Relaxed structures from a DFT study of interstitial Cr in GaN (P63mc)

They can include metastable forms and reference structures, such as a clean host or a free molecule. Learned potentials proposed many of the starting structures, and made any amorphous part.

A periodic cell (CrGa36N36, charge +4, atomic moments summing to 1.8 μB), relaxed in r2SCAN with forces of up to 0.23 eV/Å left:
73
Lattice="9.5516 0 0 4.7758 8.2719 0 0 0 10.3689" pbc="T T T"
Ga 6.362 1.847 0.038
Ga 3.216 1.854 0.033
Ga 4.785 4.577 0.036
Ga 7.948 4.589 0.016
Ga 11.164 4.592 0.014
Ga 9.558 7.367 0.013
Cr 0.044 0.034 1.062
N 9.539 1.72 1.913
N 6.257 7.4 1.905
N 12.82 7.403 1.929
N 3.204 1.845 1.977
N 6.346 1.847 1.978
N 4.775 4.566 1.977
N 7.947 4.585 1.958
N 11.152 4.585 1.959
N 9.549 7.36 1.959
Ga 4.778 0.922 2.643
Ga 3.191 3.671 2.642
Ga 6.356 3.667 2.643
Ga 9.549 3.714 2.613
Ga 7.993 6.408 2.611
Ga 11.11 6.412 2.623
Ga 4.748 6.29 2.744
Ga 1.727 0.989 2.754
Ga 7.823 0.964 2.752
N 9.554 3.657 4.535
N 7.943 6.443 4.534
N 11.157 6.44 4.543
N 1.595 0.918 4.626
N 4.778 0.928 4.576
N 7.955 0.92 4.631
N 3.194 3.67 4.575
N 6.358 3.668 4.577
N 4.775 6.424 4.627
Ga 9.546 1.847 5.242
Ga 7.947 4.587 5.17
Ga 11.158 4.59 5.177
Ga 6.372 7.339 5.242
Ga 12.729 7.346 5.242
Ga 9.554 7.365 5.178
Ga 6.351 1.849 5.257
Ga 3.213 1.854 5.253
Ga 4.778 4.572 5.255
N 7.948 4.585 7.11
N 11.156 4.588 7.116
N 9.553 7.359 7.118
N 3.187 1.835 7.195
N 6.37 1.833 7.204
N 9.553 1.843 7.2
N 4.777 4.591 7.201
N 6.373 7.344 7.2
N 12.729 7.344 7.193
Ga 9.552 3.724 7.711
Ga 8.001 6.405 7.713
Ga 11.113 6.412 7.728
Ga 1.602 0.92 7.766
Ga 4.779 0.907 7.804
Ga 7.958 0.908 7.775
Ga 3.179 3.678 7.804
Ga 6.374 3.675 7.802
Ga 4.768 6.426 7.774
N 9.555 3.793 9.681
N 8.057 6.378 9.682
N 11.071 6.39 9.691
N 1.571 0.905 9.816
N 4.788 0.915 9.759
N 8.024 0.883 9.825
N 3.188 3.682 9.759
N 6.38 3.676 9.758
N 4.778 6.489 9.818
Ga 9.565 2.033 10.114
Ga 6.534 7.262 10.114
Ga 12.578 7.252 10.231

A periodic cell (CrGa36N36, charge +6), relaxed in DD-RSH-CAM with forces of up to 0.22 eV/Å left:
73
Lattice="9.5516 0 0 4.7758 8.2719 0 0 0 10.3689" pbc="T T T"
Ga 6.372 1.834 0.049
Ga 4.778 4.575 0.039
Ga 7.969 4.558 0.022
Ga 11.147 4.559 0.018
Ga 9.562 7.349 0.014
Ga 3.191 1.84 0.052
Cr 9.556 0.2 0.983
N 6.283 7.432 1.918
N 12.83 7.429 1.911
N 3.218 1.853 1.993
N 6.343 1.856 1.99
N 4.779 4.591 1.985
N 7.959 4.587 1.973
N 11.149 4.583 1.972
N 9.554 7.361 1.962
N 9.574 1.727 2.111
Ga 4.777 0.922 2.622
Ga 3.203 3.676 2.616
Ga 6.36 3.678 2.614
Ga 9.557 3.72 2.639
Ga 7.971 6.431 2.588
Ga 11.13 6.424 2.592
Ga 4.781 6.351 2.695
Ga 1.783 0.938 2.774
Ga 7.77 0.928 2.766
N 7.949 6.451 4.527
N 11.163 6.451 4.525
N 4.781 0.926 4.575
N 3.198 3.662 4.565
N 6.349 3.663 4.568
N 9.551 3.659 4.578
N 4.78 6.428 4.604
N 1.6 0.927 4.665
N 7.965 0.928 4.655
Ga 7.947 4.627 5.171
Ga 11.179 4.632 5.178
Ga 6.376 7.337 5.233
Ga 12.741 7.337 5.231
Ga 9.56 7.357 5.173
Ga 3.223 1.848 5.26
Ga 6.343 1.844 5.254
Ga 9.558 1.848 5.272
Ga 4.787 4.612 5.262
N 7.922 4.606 7.098
N 11.171 4.605 7.101
N 9.553 7.358 7.119
N 3.192 1.834 7.198
N 6.359 1.835 7.198
N 4.77 4.593 7.196
N 6.368 7.322 7.183
N 12.731 7.322 7.181
N 9.549 1.845 7.317
Ga 1.65 0.861 7.747
Ga 9.548 3.81 7.673
Ga 11.114 6.415 7.747
Ga 4.757 0.903 7.83
Ga 7.895 0.858 7.754
Ga 3.174 3.671 7.819
Ga 6.351 3.673 7.824
Ga 4.768 6.423 7.81
Ga 7.971 6.416 7.75
Ga 9.554 1.975 9.587
N 9.553 3.786 9.652
N 8.051 6.37 9.694
N 11.064 6.367 9.697
N 4.781 0.916 9.772
N 3.182 3.667 9.768
N 6.377 3.671 9.768
N 4.782 6.481 9.815
N 1.54 0.868 9.852
N 8.021 0.864 9.852
Ga 12.584 7.202 10.247
Ga 6.529 7.208 10.252

A periodic cell (CrGa36N36, charge +5, net moment 1 μB), relaxed in DD-RSH-CAM with forces of up to 0.13 eV/Å left:
73
Lattice="9.5516 0 0 4.7758 8.2719 0 0 0 10.3689" pbc="T T T"
Ga 4.781 4.534 0.028
Ga 7.961 4.565 0.009
Ga 11.151 4.565 0.005
Ga 9.559 7.352 0.01
Ga 3.187 1.827 0.053
Ga 6.376 1.827 0.051
Cr 9.56 0.381 1.04
N 6.219 7.481 1.89
N 12.882 7.474 1.89
N 9.557 1.765 2.01
N 3.201 1.857 1.996
N 6.35 1.859 1.994
N 4.777 4.593 1.975
N 7.95 4.598 1.964
N 11.153 4.593 1.963
N 9.551 7.37 1.964
Ga 4.776 0.927 2.643
Ga 3.202 3.69 2.642
Ga 6.351 3.691 2.642
Ga 8.002 6.418 2.607
Ga 11.096 6.415 2.611
Ga 9.548 3.815 2.675
Ga 4.777 6.354 2.691
Ga 1.855 0.875 2.827
Ga 7.694 0.872 2.826
N 7.948 6.459 4.524
N 11.163 6.458 4.526
N 4.78 0.928 4.578
N 3.197 3.67 4.572
N 6.363 3.67 4.573
N 9.554 3.68 4.586
N 4.781 6.42 4.597
N 1.593 0.92 4.678
N 7.964 0.919 4.677
Ga 4.779 4.572 5.237
Ga 7.925 4.611 5.174
Ga 11.184 4.61 5.175
Ga 6.365 7.31 5.239
Ga 12.747 7.309 5.238
Ga 9.555 7.367 5.196
Ga 3.228 1.868 5.263
Ga 6.331 1.869 5.264
Ga 9.554 1.87 5.251
N 7.917 4.608 7.105
N 11.183 4.605 7.105
N 9.552 7.348 7.138
N 3.191 1.822 7.206
N 6.359 1.823 7.208
N 4.775 4.558 7.181
N 6.364 7.308 7.186
N 12.741 7.307 7.185
N 9.551 1.85 7.322
Ga 1.653 0.846 7.697
Ga 7.899 0.846 7.698
Ga 9.55 3.851 7.653
Ga 4.776 0.893 7.826
Ga 3.183 3.667 7.813
Ga 6.368 3.668 7.814
Ga 4.777 6.376 7.787
Ga 7.988 6.414 7.754
Ga 11.118 6.413 7.753
Ga 9.555 1.994 9.473
N 9.555 3.804 9.639
N 8.029 6.383 9.714
N 11.09 6.384 9.714
N 4.782 0.909 9.78
N 3.172 3.641 9.768
N 6.391 3.642 9.768
N 4.784 6.401 9.768
N 1.488 0.86 9.903
N 8.076 0.856 9.902
Ga 6.469 7.189 10.238
Ga 12.649 7.188 10.241

A periodic cell (CrGa36N36, charge +4, net moment 2 μB), relaxed in DD-RSH-CAM with forces of up to 0.26 eV/Å left:
73
Lattice="9.5516 0 0 4.7758 8.2719 0 0 0 10.3689" pbc="T T T"
Ga 3.2 1.845 0.027
Ga 6.365 1.843 0.028
Ga 4.781 4.587 0.028
Ga 7.954 4.59 0.003
Ga 11.16 4.59 0.001
Ga 9.557 7.366 0
Cr 4.776 8.267 0.888
N 9.555 1.747 1.89
N 7.955 4.589 1.947
N 11.151 4.589 1.945
N 6.294 7.397 1.889
N 9.553 7.357 1.945
N 12.814 7.395 1.886
N 3.201 1.845 1.967
N 6.353 1.845 1.968
N 4.778 4.574 1.968
Ga 4.777 0.925 2.609
Ga 3.193 3.668 2.61
Ga 6.361 3.668 2.609
Ga 9.554 3.681 2.582
Ga 7.968 6.428 2.582
Ga 11.135 6.426 2.586
Ga 1.689 0.972 2.693
Ga 7.866 0.971 2.695
Ga 4.777 6.322 2.697
N 9.559 3.658 4.52
N 7.949 6.447 4.519
N 11.167 6.446 4.521
N 1.606 0.925 4.593
N 4.784 0.934 4.554
N 7.964 0.924 4.596
N 3.202 3.672 4.555
N 6.363 3.671 4.557
N 4.784 6.433 4.596
Ga 6.37 1.847 5.233
Ga 9.564 1.844 5.219
Ga 3.209 1.851 5.231
Ga 4.786 4.593 5.233
Ga 7.967 4.601 5.152
Ga 11.164 4.601 5.153
Ga 6.381 7.359 5.218
Ga 9.566 7.367 5.153
Ga 12.742 7.356 5.219
N 7.952 4.588 7.088
N 11.156 4.587 7.09
N 9.554 7.362 7.09
N 3.183 1.835 7.179
N 6.378 1.833 7.18
N 9.555 1.841 7.175
N 4.78 4.603 7.18
N 6.375 7.348 7.175
N 12.732 7.347 7.178
Ga 9.551 3.708 7.703
Ga 7.991 6.411 7.702
Ga 11.106 6.409 7.701
Ga 1.589 0.913 7.784
Ga 4.772 0.907 7.792
Ga 7.964 0.911 7.786
Ga 3.175 3.672 7.794
Ga 6.369 3.672 7.797
Ga 4.774 6.436 7.786
N 4.782 0.915 9.743
N 3.186 3.679 9.744
N 6.376 3.679 9.746
N 9.554 3.803 9.652
N 8.073 6.368 9.651
N 11.041 6.371 9.651
N 1.532 0.881 9.818
N 8.032 0.88 9.819
N 4.78 6.514 9.822
Ga 9.559 2.087 10.201
Ga 6.59 7.231 10.2
Ga 12.525 7.23 10.195

A periodic cell (CrGa36N36, charge +6, net moment 2 μB), relaxed in DD-RSH-CAM with forces of up to 0.17 eV/Å left:
73
Lattice="9.5516 0 0 4.7758 8.2719 0 0 0 10.3689" pbc="T T T"
Ga 4.78 4.529 0.041
Ga 7.96 4.554 0.018
Ga 11.152 4.554 0.015
Ga 9.557 7.339 0.019
Ga 3.191 1.813 0.065
Ga 6.373 1.811 0.064
Cr 9.559 0.355 1.054
N 6.221 7.464 1.897
N 12.877 7.456 1.898
N 9.557 1.75 2.013
N 3.202 1.843 2.006
N 6.35 1.843 2.004
N 4.777 4.58 1.986
N 7.949 4.583 1.97
N 11.154 4.578 1.97
N 9.55 7.354 1.971
Ga 4.775 0.91 2.647
Ga 3.202 3.675 2.64
Ga 6.352 3.675 2.637
Ga 7.998 6.407 2.606
Ga 11.099 6.403 2.612
Ga 9.55 3.799 2.671
Ga 4.776 6.341 2.696
Ga 1.853 0.865 2.832
Ga 7.694 0.859 2.833
N 7.946 6.444 4.527
N 11.162 6.443 4.531
N 4.783 0.914 4.586
N 3.2 3.655 4.579
N 6.362 3.652 4.578
N 9.556 3.663 4.587
N 4.781 6.409 4.603
N 1.597 0.911 4.683
N 7.966 0.908 4.682
Ga 4.787 4.575 5.246
Ga 7.938 4.609 5.181
Ga 11.187 4.608 5.184
Ga 6.369 7.306 5.245
Ga 12.745 7.303 5.244
Ga 9.562 7.354 5.203
Ga 3.233 1.849 5.275
Ga 6.34 1.846 5.278
Ga 9.557 1.852 5.266
N 7.919 4.598 7.105
N 11.185 4.594 7.109
N 9.552 7.333 7.141
N 3.191 1.807 7.214
N 6.365 1.805 7.217
N 4.779 4.555 7.181
N 6.365 7.3 7.188
N 12.737 7.296 7.187
N 9.551 1.838 7.324
Ga 1.647 0.835 7.726
Ga 7.903 0.83 7.729
Ga 9.55 3.818 7.668
Ga 4.771 0.88 7.844
Ga 3.178 3.641 7.833
Ga 6.359 3.639 7.837
Ga 4.77 6.373 7.802
Ga 7.978 6.402 7.771
Ga 11.114 6.398 7.769
Ga 9.555 1.979 9.517
N 9.553 3.788 9.644
N 8.027 6.367 9.719
N 11.085 6.369 9.72
N 4.781 0.895 9.787
N 3.173 3.628 9.774
N 6.386 3.627 9.776
N 4.781 6.394 9.775
N 1.496 0.845 9.9
N 8.069 0.84 9.9
Ga 6.472 7.175 10.245
Ga 12.641 7.172 10.249

A periodic cell (CrGa36N36, charge +5, net moment 5 μB), relaxed in DD-RSH-CAM with forces of up to 0.25 eV/Å left:
73
Lattice="9.5516 0 0 4.7758 8.2719 0 0 0 10.3689" pbc="T T T"
Ga 6.355 1.85 0.035
Ga 3.184 1.851 0.035
Ga 4.769 4.599 0.037
Ga 7.945 4.598 0.01
Ga 11.147 4.599 0.008
Ga 9.547 7.368 0.005
Cr 9.543 0.002 0.89
N 9.546 1.756 1.899
N 6.286 7.405 1.897
N 12.804 7.403 1.895
N 3.193 1.853 1.979
N 6.343 1.854 1.979
N 4.769 4.582 1.981
N 7.947 4.597 1.956
N 11.142 4.597 1.955
N 9.544 7.366 1.952
Ga 4.768 0.931 2.614
Ga 3.185 3.676 2.615
Ga 6.355 3.676 2.615
Ga 9.548 3.685 2.586
Ga 7.955 6.436 2.587
Ga 11.131 6.434 2.59
Ga 1.676 0.977 2.7
Ga 7.863 0.977 2.7
Ga 4.769 6.333 2.704
N 9.548 3.665 4.527
N 7.94 6.454 4.528
N 11.157 6.454 4.528
N 1.594 0.932 4.603
N 4.772 0.943 4.566
N 7.952 0.932 4.603
N 3.192 3.68 4.566
N 6.351 3.679 4.567
N 4.773 6.44 4.606
Ga 6.36 1.85 5.239
Ga 9.552 1.849 5.227
Ga 3.194 1.854 5.239
Ga 4.776 4.601 5.241
Ga 7.957 4.606 5.157
Ga 11.152 4.608 5.159
Ga 6.369 7.364 5.226
Ga 9.554 7.367 5.156
Ga 12.732 7.364 5.226
N 7.939 4.598 7.096
N 11.142 4.598 7.098
N 9.541 7.374 7.096
N 3.168 1.844 7.19
N 6.364 1.844 7.191
N 9.541 1.851 7.183
N 4.765 4.613 7.193
N 6.362 7.358 7.184
N 12.72 7.358 7.185
Ga 9.54 3.716 7.712
Ga 7.976 6.421 7.709
Ga 11.098 6.42 7.709
Ga 1.573 0.921 7.795
Ga 4.76 0.915 7.8
Ga 7.955 0.92 7.796
Ga 3.163 3.68 7.802
Ga 6.358 3.681 7.804
Ga 4.762 6.449 7.798
N 9.543 3.814 9.659
N 8.065 6.377 9.657
N 11.03 6.38 9.657
N 1.52 0.889 9.829
N 4.769 0.927 9.755
N 8.019 0.89 9.829
N 3.174 3.689 9.756
N 6.364 3.69 9.758
N 4.769 6.525 9.833
Ga 9.545 2.098 10.211
Ga 6.582 7.237 10.208
Ga 12.511 7.24 10.208

A periodic cell (CrGa36N36, charge +2, net moment 4 μB), relaxed in HSE06 with forces of up to 0.13 eV/Å left:
73
Lattice="9.5516 0 0 4.7758 8.2719 0 0 0 10.3689" pbc="T T T"
Ga 3.213 1.864 0.003
Ga 6.36 1.859 0.007
Ga 4.784 4.616 0.024
Ga 7.958 4.585 0.006
Ga 11.153 4.584 0.004
Ga 9.555 7.364 0.001
Cr 4.771 8.211 1.017
N 9.558 1.755 1.929
N 7.962 4.568 1.95
N 11.136 4.564 1.948
N 6.39 7.345 1.946
N 9.546 7.344 1.945
N 12.697 7.334 1.949
N 3.203 1.843 1.953
N 6.349 1.843 1.955
N 4.775 4.572 1.967
Ga 4.776 0.911 2.6
Ga 3.186 3.666 2.61
Ga 6.363 3.666 2.613
Ga 9.549 3.65 2.592
Ga 7.982 6.405 2.601
Ga 11.11 6.401 2.605
Ga 1.699 0.944 2.691
Ga 7.852 0.942 2.69
Ga 4.77 6.323 2.7
N 4.782 0.923 4.542
N 9.556 3.654 4.529
N 7.96 6.428 4.54
N 11.148 6.427 4.544
N 1.608 0.918 4.594
N 7.954 0.916 4.592
N 3.199 3.676 4.553
N 6.363 3.675 4.556
N 4.779 6.431 4.597
Ga 3.211 1.849 5.209
Ga 6.354 1.847 5.212
Ga 9.556 1.836 5.201
Ga 4.78 4.585 5.227
Ga 7.96 4.583 5.163
Ga 11.151 4.582 5.163
Ga 6.383 7.344 5.208
Ga 12.727 7.344 5.209
Ga 9.554 7.36 5.161
N 7.954 4.583 7.108
N 11.149 4.581 7.108
N 9.55 7.363 7.105
N 3.197 1.847 7.151
N 6.361 1.845 7.156
N 9.552 1.836 7.153
N 4.776 4.613 7.18
N 6.374 7.349 7.165
N 12.727 7.348 7.168
Ga 1.609 0.929 7.746
Ga 9.551 3.696 7.715
Ga 7.989 6.412 7.707
Ga 11.111 6.411 7.705
Ga 4.778 0.915 7.778
Ga 7.949 0.925 7.754
Ga 3.184 3.683 7.783
Ga 6.369 3.682 7.783
Ga 4.775 6.451 7.789
N 1.616 0.935 9.722
N 4.787 0.918 9.735
N 7.968 0.923 9.741
N 3.197 3.702 9.739
N 6.369 3.696 9.74
N 9.555 3.75 9.675
N 8.051 6.38 9.665
N 11.058 6.379 9.663
N 4.779 6.516 9.823
Ga 9.569 1.989 10.201
Ga 6.572 7.308 10.209
Ga 12.536 7.294 10.217

A periodic cell (CrGa36N36, charge +2, net moment 4 μB), relaxed in DD-RSH-CAM with forces of up to 0.21 eV/Å left:
73
Lattice="9.5516 0 0 4.7758 8.2719 0 0 0 10.3689" pbc="T T T"
Ga 3.213 1.863 0.005
Ga 6.361 1.858 0.008
Ga 4.784 4.615 0.024
Ga 7.959 4.587 0.006
Ga 11.153 4.585 0.004
Ga 9.555 7.363 0.002
Cr 4.772 8.22 0.993
N 9.557 1.758 1.927
N 11.137 4.565 1.95
N 6.388 7.345 1.944
N 9.546 7.343 1.946
N 12.698 7.334 1.948
N 3.202 1.842 1.956
N 6.349 1.842 1.957
N 4.775 4.573 1.969
N 7.961 4.568 1.95
Ga 4.776 0.911 2.599
Ga 9.549 3.65 2.591
Ga 3.187 3.666 2.609
Ga 6.362 3.665 2.612
Ga 7.979 6.406 2.601
Ga 11.112 6.402 2.605
Ga 1.697 0.944 2.691
Ga 7.854 0.941 2.689
Ga 4.77 6.325 2.699
N 4.782 0.924 4.543
N 9.556 3.654 4.531
N 7.96 6.429 4.542
N 11.149 6.428 4.546
N 1.608 0.918 4.596
N 7.955 0.916 4.593
N 3.2 3.676 4.554
N 6.363 3.675 4.557
N 4.78 6.431 4.598
Ga 3.21 1.849 5.209
Ga 6.355 1.847 5.212
Ga 9.556 1.836 5.202
Ga 4.78 4.585 5.226
Ga 7.96 4.584 5.161
Ga 11.152 4.582 5.161
Ga 6.383 7.344 5.209
Ga 12.728 7.344 5.21
Ga 9.554 7.361 5.16
N 7.953 4.583 7.107
N 11.149 4.581 7.107
N 9.549 7.362 7.104
N 3.196 1.846 7.153
N 6.361 1.844 7.158
N 9.552 1.836 7.157
N 4.776 4.611 7.18
N 6.374 7.348 7.168
N 12.726 7.347 7.171
Ga 1.608 0.928 7.748
Ga 9.551 3.698 7.713
Ga 7.99 6.411 7.706
Ga 11.11 6.41 7.704
Ga 4.777 0.915 7.778
Ga 7.949 0.924 7.755
Ga 3.184 3.682 7.782
Ga 6.369 3.681 7.783
Ga 4.775 6.449 7.788
N 1.612 0.932 9.727
N 4.787 0.917 9.736
N 7.972 0.921 9.745
N 3.196 3.702 9.74
N 6.371 3.696 9.741
N 9.555 3.757 9.673
N 8.053 6.379 9.664
N 11.057 6.379 9.662
N 4.779 6.517 9.822
Ga 9.569 1.998 10.198
Ga 6.574 7.303 10.207
Ga 12.535 7.289 10.216
